How well do first-principles methods describe Tl4S3 (P21/c)?

### Density
| source | value | notes |
|---|---|---|
| r2SCAN+rVV10 | 7.82 g/cm³ | calculated |
| measured | 7.8 g/cm³ | monoclinic |

### Volume
| source | value | notes |
|---|---|---|
| r2SCAN+rVV10 | 27.73 Å³/atom | calculated |
| measured | 27.92 Å³/atom | diffraction |